Simulation summary

We ran revTPSS on Cs₂LiCrH₆ (P3̄m1) (spins alternating (10-11) planes) (remark: doubtful: it includes the strain energy of another functional's geometry) and found that its energy relative to the FM-initialized state is -4.06 meV per Cr atom. When Au₂HgSiS₃Se (Cm) is calculated with HSE06, the theoretical band gap E_g is 1.12 eV. When Ga₄AlP₅ (I4̄m2) (at 1.5 GPa) is calculated with DD-r²SCANH, the theoretical band gap E_g is 2.30 eV. When Li₂GeI₄ (I4/mmm) is calculated with r²SCAN+rVV10, the hole effective mass (harmonic mean over directions) is 0.146 mₑ. When Fe₅PtPd₃Ni (P4mm) (-1.5% biaxial strain in the (100) plane, other dimensions held) is calculated with PBEsol, the average DOS within approximately ±0.2 eV of the Fermi level is 0.687 states/eV per atom, the spin polarization near E_F is -53.95 %, the max. atomic spin moment m_s is 2.826 μ_B and the mean in-plane stress (negative in compression) is -8.165 GPa. When Ca₃SiO (Pnma) (-0.75% uniaxial strain along [100]) is calculated with vdW-DF2, the theoretical lowest direct band-gap energy E_dir is 0.405 eV. When unstrained Ca3SiO (Pnma) is measured, the band gap is 0.87 eV (powder, diffuse reflectance). When Pt₅Zn (P4/mmm) is calculated with vdW-DF-cx (remark: without LO-TO splitting), the maximum zone-center phonon frequency (no LO-TO splitting) is 213 1/cm. When Y₂IrZn (P4/mmm) is calculated with AM05 (remark: doubtful), the average electron speed at the Fermi level is 5.248 10⁵ m/s.